First-principles data

At the r2SCANh level, Mg$_{\mathrm{Be}}$ in chalcopyrite-type BeSiP$_2$ (1-in-16 replacement) shows a calculated widest gap near the Fermi level of 1.964 eV and a calculated gap between filled and empty levels of 1.964 eV. At the DD-RSH-CAM level, Pb$_{\mathrm{Ga}}$ in NaIn$_2$GaF$_6$ [Fm$\bar{3}$m] (1-in-4 replacement) shows a calculated widest gap near the Fermi level of 3.434 eV, a calculated gap between filled and empty levels of 0.000 eV, a net spin moment of the cell of 1 μB and a largest spin moment on one atom of 0.101 μB. At the HSE06 level, Ga$_3$Al$_{20}$InSb$_{24}$ [P31m] shows a calculated widest gap near the Fermi level of 1.152 eV and a calculated gap between filled and empty levels of 1.152 eV. At the PBEsol level, a neutral Ga vacancy (site 1 of 6) in InGa3N4 [P3m1] (48-atom cell) (remark: doubtful: the moment doesn't fit the electron count, so bands are partly filled on this k-mesh) shows a calculated widest gap near the Fermi level of 0.326 eV and a calculated gap between filled and empty levels of 0.000 eV. As measured, In0.25Ga0.75N (alloy, wurtzite, P63mc) has a band gap of 2.71 eV (film, spectroscopic ellipsometry). According to HSE06, Ga$_{\mathrm{Si}}$ in In$_2$Si$_2$O$_7$ (indium disilicate) [C2/m] (1-in-8 replacement) has a calculated widest gap near the Fermi level of 2.620 eV, a calculated gap between filled and empty levels of 1.902 eV, a net spin moment of the cell of 1 μB and a largest spin moment on one atom of 0.416 μB. At the r2SCAN0 level, BaSr$_2$CaTe$_4$ [P2/m] shows a calculated widest gap near the Fermi level of 3.250 eV and a calculated gap between filled and empty levels of 3.250 eV. At the HLE17 level, neutral In$_{\mathrm{Ge}}$ in CdIn$_2$GeO$_6$ [R3] (40 atoms per supercell) shows a calculated widest gap near the Fermi level of 1.913 eV and a calculated gap between filled and empty levels of 0.000 eV. At the HSE06 level, neutral V$_{\mathrm{Ca}}$ in double perovskite Ca$_2$OsInO$_6$ (40 atoms per supercell) (remark: not the ground state; doubtful) shows a calculated widest gap near the Fermi level of 0.478 eV. According to DD-RSH-CAM, tetragonal MnRb3H5 [I4/mcm] (remark: not the ground state) has a calculated widest gap near the Fermi level of 5.190 eV, a calculated gap between filled and empty levels of 5.190 eV and a largest spin moment on one atom of 3.976 μB. According to DD-PBE0, Er$_{\mathrm{Lu}}$ (site 1 of 4) in Sr$_3$Lu$_4$O$_9$ [R3] (1-in-8 replacement) (remark: doubtful) has a calculated widest gap near the Fermi level of 5.908 eV. According to DD-RSH-CAM, neutral V$_{\mathrm{As}}$ (site 1 of 6) in GaAl$_2$As$_3$ [Pm] (24 atoms per supercell) (remark: doubtful) has a calculated widest gap near the Fermi level of 0.277 eV, a net spin moment of the cell of 0.000 μB and a largest spin moment on one atom of 0.000 μB. According to DD-r2SCANH, neutral Zn$_{\mathrm{Hg}}$ in HgZn$_2$SSe$_2$ [Cm] (36 atoms per supercell) has a calculated widest gap near the Fermi level of 1.753 eV and a calculated gap between filled and empty levels of 1.753 eV.